Simulation summary

[PBE] GeHg2O4 (Fddd): net moment = 0.0 μB per atom
[PBE] TaIrSi (F-43m): net moment = 0.0 μB per atom
[r2SCAN] Ba3O9RaTa2 (P-6): energy of formation = -3.2 eV per atom
[r2SCAN] AlCu2La2 (P4/mbm): net moment = 0.0 μB per atom
[HSE06] CrOF (Pmn21): narrowing of the HSE06 gap on aligning the spins = 0.88 eV, HSE06 gap with parallel spins = 3.02 eV
[r2SCAN] Cl2La3N5Ti2 (I4/mmm): density = 5.61 g/cm³, energy above competing phases = -92 meV/atom, cohesive energy = 6.04 eV/atom
[r2SCAN] Li2ReO3 (R-3c): net moment = 0.0 μB per atom
[HSE06] Cs2KBP2 (R-3m): calculated band gap = 2.5 eV
[constrained RPA (on PBEsol's bands without spin)] ClCuH3O3Zn (P2_1/m): ratio of the cost of moving an electron between two ions to its orbitals' spread by hopping = 5.89, ratio U/W of the frontier d bands by constrained RPA = 5.13, repulsion U in the frontier d bands by constrained RPA = 3.5 eV
[r2SCAN] Co8Fe4Ti3 (Pm-3m): net moment = 1.3 μB per atom
[PBEsol] rhombohedral lead zirconate (R3c), compare: mixture: volume in PBEsol = 14.22 Å³ per atom, formation energy in PBEsol = -2.531 eV per atom [measured: PbZrO3 (Pbam): volume 14.25 Å³/atom (300 K, diffraction)]
[r2SCAN] VFe2Co3H3 (P31m): net moment = 0.8 μB per atom
[r²SCAN+U] AsLiMnO5 (P-1): largest atomic moment = 2.47 μB, magnetisation = 0.00 T, lead of parallel spins over the best other order = -17 meV per magnetic atom
[PBE] AsBaPtSn2 (I4mm): density = 8.24 g/cm³, energy above competing phases = 21 meV/atom, cohesive energy = 4.04 eV/atom, states at Fermi level = 0.25 per eV per atom
[HSE06] B2BaC4 (Amm2): calculated band gap = 0.0 eV
[r²SCAN+rVV10] NaPd2AlO6 (C2/m): net moment = 0.0 μB per atom
[r²SCAN+U] CuF6NiRb2 (P4/mbm): net moment = 0.0 μB per atom
[r2SCAN] Sr3P2N3 (Cmce): volume = 19 Å³ per atom
[r2SCAN] Al2B2Fe (Fmmm): largest atomic moment = 1.41 μB, magnetisation = 0.00 T, size of the spin polarisation at Fermi level = 0.0 %, lead of parallel spins over the best other order = -381 meV per magnetic atom
[r²SCAN+U] FLiNi4O4 (I4/mmm): density = 5.96 g/cm³, energy above competing phases = 42 meV/atom
[r2SCAN] F7Ti2Tl (Cmmm): energy of formation = -3.3 eV per atom
[r2SCAN] MgP2Ru2 (I4/mmm): volume = 15 Å³ per atom
[r²SCAN+rVV10] Pb2Se3Tl2 (R-3m), spin-restricted: volume = 30 Å³ per atom
[r2SCAN] niobium pyrophosphate (P-1): density = 2.98 g/cm³, energy above competing phases = 27 meV/atom, cohesive energy = 5.78 eV/atom
[r2SCAN] Co3InPbSn (P6/mmm): energy of formation = 0.2 eV per atom
[r2SCAN] CsCrI3 (C2/c): largest atomic moment = 3.69 μB, magnetisation = 0.00 T, lead of parallel spins over the best other order = -8 meV per magnetic atom [measured: CsCrI3 (β, Pbcn): ordered moment 3.16 μB (for Cr, 1.2 K, neutron diffraction)]
[HSE06] SiPN3 (C2/c): calculated least direct gap = 3.10 eV
[r2SCAN] double perovskite MgO6Pb2Te (R-3): energy of formation = -1.6 eV per atom
[r²SCAN+U] Co3Li3O12Te2 (P-1) (remark: the magnetic order is undecided): largest atomic moment = 3.05 μB, magnetisation = 0.24 T, lead of parallel spins over the best other order = 0.0 meV per magnetic atom
[r2SCAN] Cu3La2O10Sr2 (I4/mmm): net moment = 0.0 μB per atom
[r²SCAN+U] Co3Fe9O16 (P2): density = 5.21 g/cm³, energy above competing phases = 4 meV/atom
[r2SCAN] MoN2Ta (P-6m2): bulk modulus = 359 GPa